First-principles data

| Compound | Space group | System | Method | Remark | Result | experimental value |
|---|---|---|---|---|---|---|
| (100) orthorhombic magnesium silicon nitride surface | - | film 10.6 angstroms in thickness | PW91 | - | electron affinity χ 2.68 eV | - |
| zinc-blende ZnSe | F-43m | (110) surface, 8.1 Å film | MACE-MPA-0+D3(BJ) (machine-learned potential) | - | surface formation energy 0.55 J/m^2 | surface energy = 0.6 J/m² ((110) face, fracture energy, fracture experiments) |
| Ru | Fm-3m | Ni substituting for Ru, 1 in 27 | DFT (PBE) | - | electronic DOS in a window of about ±0.4 eV centered on the Fermi energy 1.018 states/eV per atom | - |
| ZrHf2S6 | C2/m, monoclinic | - | DFT (PBE) | doubtful: it includes the strain energy of another functional's geometry | enthalpy of formation -1.63 eV per atom | - |
| magnesium monoxide (MgO) | - | (001) thin film, thickness ≈ 8 Å, Te substituted for the outermost O | DFT-LDA | - | electronic DOS in a window of about ±0.2 eV centered on the Fermi energy 0.304 states/eV per atom | - |
| Ga3In2As4Sb | R3m, rhombohedral | - | DFT (PBEsol) | - | average volume per atom 26.1 Å3/atom | - |
| titanium monoaluminide (TiAl) | P4/nmm, tetragonal | (100) surface plane, film 9.8 angstroms in thickness | r2SCAN meta-GGA | - | mean nearest-neighbour distance 2.730 Å; height difference between the highest and lowest nuclei in the film 8.403 Å; shortest interatomic distance 2.669 Å | - |
| Fe2Ni3 | C2/m | (100) surface, 3.5 Å film | MACE-MPA-0 (machine-learned potential) | - | surface formation energy 2.06 J/m^2 | - |
| HfZr2GeO8 | I-4, tetragonal | substitutional nitrogen impurity at the oxygen site (N_O) (3-fold site), 1 of 16 replaced | DFT (PBEsol) | doubtful | largest atomic spin magnetic moment 0.493 Bohr magnetons | - |
| LiNa2F3 | P-3m1, trigonal | - | PET-MAD-S 1.6+D3(BJ) (machine-learned potential) | - | average volume per atom 10.5 Å3/atom | - |
| SnGeSi2O8 | P1, triclinic | - | DFT (PBE) | - | enthalpy of mixing ΔH_mix from the C2 end members GeSiO4 and SnSiO4 -0.109 meV per atom | - |
| germanium(II) telluride (GeTe) | - | substitutional antimony impurity at the germanium site (Sb_Ge) in a sheet, x_Sb = 25% | DFT-LDA | doubtful | total spin magnetic moment of the cell 0.161 Bohr magnetons; largest atomic spin magnetic moment 0.042 Bohr magnetons | - |
| ordered SnSe0.5S1.5 | - | 2D form | DFT-LDA | - | electron affinity χ 5.56 eV | - |
| Ru2SrBaO6 | Amm2, orthorhombic | neutral oxygen interstitial (O_i), 30-atom cell, chemical potentials of the pure elements | MACE-MPA-0 (machine-learned potential) | - | E_f 0.75 eV | - |
| ScLuSi2O7 | C2, monoclinic | substitutional chlorine impurity at the oxygen site (Cl_O) (site 3 of 4), 1 of 21 replaced | DFT (PBE) | doubtful: it includes the strain energy of another functional's geometry | substitution energy 5.03 eV | - |
| Ge4STeSe2 | Pm, monoclinic | - | HSE06 hybrid DFT | - | calculated largest spacing between adjacent energy levels near the Fermi level 1.162 eV; calculated energy gap between occupied and unoccupied states 1.162 eV | - |
| InAl2Y3N6 | P3m1, trigonal | - | DFT (PBEsol) | - | enthalpy of formation -1.12 eV per atom | - |
| VZnF5 | C2/c, monoclinic | - | r2SCAN meta-GGA | - | enthalpy of formation -2.95 eV per atom | - |
| ordered Si0.5Ge0.25Sn0.25 | R3m, rhombohedral | neutral tin-on-germanium antisite defect (Sn_Ge), 52-atom cell, chemical potentials of the pure elements | PET-OMat-S (machine-learned potential) | - | E_f 0.12 eV | - |
| Ge3C | P-6m2 | (11-20) surface, 5.5 Å film | DFT (PBE) | - | surface formation energy 0.17 J/m^2 | - |
| SnTi5N6 | C2/m, monoclinic | - | DFT (PBE) | - | electronic DOS in a window of about ±0.4 eV centered on the Fermi energy 0.465 states/eV per atom | - |
| (110) β-cobalt metal surface | - | film 9.8 angstroms in thickness | DFT (PBE) | doubtful | work function 4.46 eV | Co (fcc, Fm-3m): work function = 5 eV |
| (0001) hexagonal trisodium bismuthide surface | P63/mmc, hexagonal | film 9.6 angstroms in thickness | HSE06 hybrid DFT | - | calculated minimum direct band gap 0.531 eV | Na3Bi (6-layer polytype, P63/mmc): band gap = 0.07 eV (film, 3 layers, 4.5 K, scanning tunnelling spectroscopy) |
| (11-20) ordered AlAs0.5P0.5 surface | P3m1, trigonal | film 7.8 angstroms in thickness | HSE06@PBE | - | electron affinity χ 3.61 eV | - |
| (001) Al2Ga surface | I4/mmm, tetragonal | film 17.6 angstroms in thickness | DFT-LDA | - | calculated E_g 0.00 eV | - |
| GaInC3N6 | R3c, rhombohedral | - | PET-MAD-S 1.6 (machine-learned potential) | - | K_0 82 GPa | - |
| palladium (Pd) | Fm-3m, cubic | neutral monovacancy (V_Pd), 27-atom host supercell | DFT (PBE) | doubtful | electronic DOS in a window of about ±0.4 eV centered on the Fermi energy 1.639 states/eV per atom | - |
| SnCuO2 | P4mm, tetragonal | 2D form, 3-layer slab | rev-vdW-DF2 | - | mean nearest-neighbour distance 2.021 Å; geometric thickness (center to center of the outermost atoms) 10.53 Å; average interlayer spacing 4.485 Å | - |
| InBAlAs3 | Imm2, orthorhombic | - | PET-OMat-S (machine-learned potential) | - | enthalpy of formation -0.01 eV per atom | - |
| (11-20) ordered Cd0.5Zn0.5S surface | R3m, rhombohedral | film 7.9 angstroms in thickness | DFT (PBEsol) | - | electron affinity χ 4.07 eV | - |
| zirconium(III) nitride (ZrN) | P63/mmc, hexagonal | (10-10) surface plane, film 11.1 angstroms in thickness | DFT (PBE) | - | surface formation energy 2.05 J/m^2 | - |
| Hf6FeGa2 | P-62m | neutral Fe-on-Hf antisite (13-fold site), 27-atom cell, from the pure elements | DFT-LDA | doubtful: it includes the strain energy of another functional's geometry | E_f 1.71 eV | - |